Simulation summary

At the PET-OMAD-S (machine-learned potential) level, Na2BaSrP2 (#115) shows a cell volume per atom of 30 Å³ per atom.

According to DFT (r2SCAN), Sc2CoPt3Ag2 (Fmmm) has a cell volume per atom of 16 Å³ per atom.

At the HSEsol+SOC level, Ta2CO (#164) shows a cell volume per atom of 11 Å³ per atom.

According to DFT (LDA), SnSe (#139) (under 2 GPa) has a cell volume per atom of 26 Å³ per atom. Measurements on SnSe (Fm-3m) at ambient pressure find a volume of 27.27 Å³/atom (diffraction).

According to r2SCAN+rVV10, SnSTe (C2/m) (+0.8% biaxial strain in the (100) plane) has a cell volume per atom of 29 Å³ per atom.

At the PET-MAD-S 1.6 (machine-learned potential) level, MgSc2Hf (#123) shows a cell volume per atom of 24 Å³ per atom.

At the DFT (r2SCAN) level, CuTa2Sb3 (P-4m2) shows a cell volume per atom of 20 Å³ per atom.

According to LAK, NaCaAt3 (#194) (under 3 GPa) has a cell volume per atom of 42 Å³ per atom.

At the PET-MAD-S 1.6 (machine-learned potential) level, Cs5AgCl4 (#139) shows a cell volume per atom of 44 Å³ per atom.

At the r2SCAN+rVV10+SOC level, Nb2TaIr (P42/mmc) shows a cell volume per atom of 17 Å³ per atom.

According to rVV10, SnBr2 (#12) (under 4 GPa) has a cell volume per atom of 28 Å³ per atom.

At the Stillinger-Weber (force field) level, Cd3Zn2Se2Te3 (#44) (-1% (010) biaxial strain) shows a cell volume per atom of 29 Å³ per atom.

According to DFT (r2SCAN), W2ZnSe4 (#227) has a cell volume per atom of 21 Å³ per atom.

At the BEEF-vdW level, In2Al4P3Sb3 (#156) (-2% (11-20) biaxial strain) shows a cell volume per atom of 27 Å³ per atom.

According to r2SCAN+SOC, V4Rh (#87) has a cell volume per atom of 13 Å³ per atom.

At the PET-OMAD-S (machine-learned potential) level, Mg3ZnO4 (P-6m2) shows a cell volume per atom of 11 Å³ per atom.

At the BEEF-vdW level, w-BAs (-0.5% (10-10) biaxial strain) shows a cell volume per atom of 14 Å³ per atom. When unstrained BAs (F-43m) is measured, the volume is 13.63 Å³/atom (diffraction).

At the DFT (r2SCAN) level, InMnVBr6 (#149) shows a cell volume per atom of 29 Å³ per atom.

At the HISS level, VW (#65) shows a cell volume per atom of 14 Å³ per atom.

At the DFT (r2SCAN) level, Ba2AuP (#160) shows a cell volume per atom of 37 Å³ per atom.

According to BEEF-vdW, SrAg2Al3 (P6/mmm) has a cell volume per atom of 21 Å³ per atom.

At the DFT-PBEsol level, ReRh2 (#63) shows a cell volume per atom of 14 Å³ per atom.

According to hybrid DFT (HSE06), W7Ag (C2/m) has a cell volume per atom of 16 Å³ per atom.

At the DFT-PBEsol level, NaO3 (#4) shows a cell volume per atom of 13 Å³ per atom. Experiment gives NaO3 (Imm2) a volume of 13.33 Å³/atom (diffraction).

According to DFT (LDA), KBeP (#187) has a cell volume per atom of 19 Å³ per atom.

According to PET-OMat-S (machine-learned potential), BaIn3Sb (#107) (remark: doubtful: it relaxed to a cell whose proportions differ from the given one's by over 8%) has a cell volume per atom of 34 Å³ per atom.

At the rev-vdW-DF2 level, NiAu2CuSn2 (#71) (under 4 GPa) shows a cell volume per atom of 17 Å³ per atom.

At the DFT (r2SCAN) level, Ag4TiTe4 (#121) shows a cell volume per atom of 29 Å³ per atom.

According to DFT (LDA), ScRhAg2 (I4/mmm) has a cell volume per atom of 16 Å³ per atom.

At the DFT (r2SCAN) level, CoPdNi4 (#10) shows a cell volume per atom of 11 Å³ per atom.

According to PET-OMAD-S (machine-learned potential), Ge5Si3 (R3m) (-1.2% uniaxial strain along [11-20]) has a cell volume per atom of 21 Å³ per atom.

At the DFT (r2SCAN) level, Ba2Ca4P2SbAs (#107) shows a cell volume per atom of 37 Å³ per atom.